## CdSnHg2Se4 (Pmmm), (001) biaxial strain, ε = -4.5%
r2SCAN results
remark: doubtful: the k-mesh, or the interpolation on it, may be too coarse
DOS within ~0.2 eV of EF: 0.177 states/eV per atom

## Sr2HfSnO6 (I4/m)
SevenNet-l3i5 (machine-learned potential) results
remark: without LO-TO splitting
highest Γ-point phonon frequency: 775 1/cm

## Sr2TiMoO6 (I4/m), +1% biaxial strain in the (110) plane
MACE-MPA-0 (machine-learned potential) results
strain energy per atom: 2.258 meV per atom
average in-plane stress (tensile positive): 2.808 GPa

## InGa5As6 (P31m)
PET-MAD-S 1.6 (machine-learned potential) results
V/N: 23.7 Å3/atom

## SiO2 (Pna21), (001) biaxial strain, ε = +1.5%
non-SCC DFTB (tight binding) results
V/N: 14.3 Å3/atom
measured: unstrained SiO2 (P3121): volume 12.58 Å³/atom (diffraction)

## LuBiAl2O6 (P4/mmm), at 10 gigapascals
PBE results
volumetric strain: -4.490 %

## InBNSb (P3m1), (0001) biaxial strain, ε∥ = +2.4%, ε⊥ = 0
LDA results
calculated band-gap energy: 0.00 eV

## AgS (I41/acd)
PBE results
remark: doubtful
DOS within ~0.4 eV of EF: 0.412 states/eV per atom

## Pb2CGe (R3m)
PBEsol results
remark: doubtful
Fermi-surface average of vF: 8.170 10⁵ m/s

## wurtzite Si0.5Ge0.5, under uniaxial strain of -2.25% in the [1-100] direction
HSE06 results
remark: doubtful: the step to a band edge, which was taken from another method's bands, may not hold here
calculated Eg^dir: 1.132 eV

## ordered AlAs0.5Sb0.5 (P3m1), (0001) biaxial strain, ε = -1%
r2SCAN results
strain energy per atom: 2.407 meV per atom
average in-plane stress (tensile positive): -1.498 GPa

## YSc2Al3N6 (C2/m), (001) biaxial strain, ε = +1%
r2SCAN results
calculated Eg^dir: 2.285 eV

## NiCu5Al2 (R-3m)
PET-OMat-S (machine-learned potential) results
lowest q = 0 optical phonon frequency ν_opt (minus sign if imaginary): 87.47 1/cm

## YScInN3 (I4mm), (100) biaxial strain, ε = -2%
GLLB-SC results
calculated band-gap energy: 2.14 eV

## 3R-MoS2 (R3m), at 1.5 gigapascals
GFN1-xTB (tight binding) results
remark: doubtful: it relaxed to a cell whose proportions differ from the given one's by over 8%; without LO-TO splitting
highest Γ-point phonon frequency: 409 1/cm
measured: MoS2 (P63/mmc) at ambient pressure: highest zone-centre phonon 470 cm⁻¹ (300 K, infrared reflectivity)

## MoSSe, atomically thin sheet
PBEsol results
remark: doubtful
IP: 5.32 eV

## Mg4Ir10CoNiB4 (P4/m)
PBE results
calculated band-gap energy: 0.00 eV

## Ni2Sn (P63/mmc)
PBEsol results
V/N: 13.5 Å3/atom

## Cu2GeSTe2 (P3m1), lattice fixed to that of Sn2GeSTe2
PBEsol results
calculated band-gap energy: 0.00 eV

## ReRu3 (P63/mmc)
revPBE results
DOS within ~0.2 eV of EF: 0.679 states/eV per atom

## AuO2 (Fmmm), (001) biaxial strain, ε∥ = +3%, ε⊥ = 0
LAK results
DOS within ~0.2 eV of EF: 0.807 states/eV per atom
Fermi-surface average of vF: 2.443 10⁵ m/s

## ordered Ge0.125Si0.875 (C2/m), (010) biaxial strain, ε = +1.5%
GFN1-xTB (tight binding) results
calculated Eg^dir: 0.417 eV

## HfZr2N3 (Cmcm)
PET-OMAD-S (machine-learned potential) results
remark: without LO-TO splitting
highest Γ-point phonon frequency: 529 1/cm

## Ge5C3 (Amm2)
GFN1-xTB (tight binding) results
remark: without LO-TO splitting
highest Γ-point phonon frequency: 629 1/cm